Calculated properties

| Crystal | Space group | System | Functional | Remark | Result | lab value |
|---|---|---|---|---|---|---|
| rock-salt ScN | Fm-3m | Zr substituting for Sc, 1 in 16 | PBE | - | substitutional energy -0.32 eV | - |
| BN | - | C_N center in a sheet, 1 of 16 replaced | PBE | - | electron affinity (EA) 4.82 eV | - |
| 4H-Ag | - | - | PBE | - | lattice parameter a 2.919 Å; lattice constant c 9.669 Å; ρ 10.04 g/cm³; mean nearest-neighbor separation 2.919 Å; separation of the closest pair of atoms 2.919 Å | a = 2.886, c = 10 Å (diffraction); Ag (Fm-3m): density = 10.49 g/cm³ (at STP) |
| ordered Zr0.5Ti0.5GeSi | C2 | - | r2SCAN | - | lattice parameter a 5.054 Å; cell length b 8.665 Å; lattice constant c 5.104 Å; ρ 5.819 g/cm³; mean nearest-neighbor separation 2.638 Å; conventional unit cell angle β 119.6 deg | - |
| NbN | P-3m1 | O_N center, 1 of 18 replaced | r2SCAN | - | electronic DOS in a window of about ±0.4 eV centered on the Fermi energy 0.315 states/eV per atom | - |
| BiSbMnFeO6 | R3 | - | r2SCAN | doubtful: it includes the strain energy of another functional's geometry | enthalpy of mixing ΔH_mix from the R3 end members Bi2MnFeO6 and Sb2MnFeO6 3.093 meV per atom | - |
| AgIn | P-6m2 | (11-20) facet, film thickness 4.9 Å | PET-OMat-S (machine-learned potential) | - | surface energy per unit area 0.50 J m⁻² | - |
| Pd2GeSi | Pmma | (100) surface, 4.9 Å film | PBEsol | - | electronic DOS in a window of about ±0.2 eV centered on the Fermi energy 0.205 states/eV per atom | - |
| Co2Al5 | P6_3/mmc | V_Al^0 center (next to 6 Al and 6 Co), Al-rich environment, 28 atoms per supercell | PET-MAD-S 1.6 (machine-learned potential) | - | energy of formation 2.09 eV | - |
| RuAl2 | - | (10-10) slab, roughly 15 Å in thickness, corresponding to a {211} face of the cubic parent | PBEsol | doubtful | electronic DOS in a window of about ±0.2 eV centered on the Fermi energy 0.585 states/eV per atom | - |
| ordered Cd0.4Zn0.6S | R3m | - | PBE | - | ΔE_f -0.71 eV atom⁻¹ | - |
| cubic CsCdCl3 | - | - | PET-OMat-S (machine-learned potential) | - | polycrystalline longitudinal elastic wave velocity v_l 3.527 km/s; polycrystalline shear wave velocity 1.923 km/s; elastic-constant Debye temperature T_D 204.8 K | - |
| Sb2SeTe2 | - | N_Se center (6-fold site) in a sheet, 1 of 4 replaced | LDA | doubtful | electron work function 5.32 eV | - |
| ZrFePdSi2 | I-4m2 | - | PBE | - | cell volume per atom 14.8 Å3/atom | - |
| Na3Bi | - | (10-10) slab, ≈9 Å thick, Na → Li substitution at the outermost Na sites | PBEsol+D3(BJ) | - | electron affinity (EA) 3.39 eV | - |
| wurtzite CdSe | P6_3mc | (11-20) facet, film thickness 6.4 Å | PET-OMAD-S (machine-learned potential) | - | surface energy per unit area 0.33 J m⁻² | - |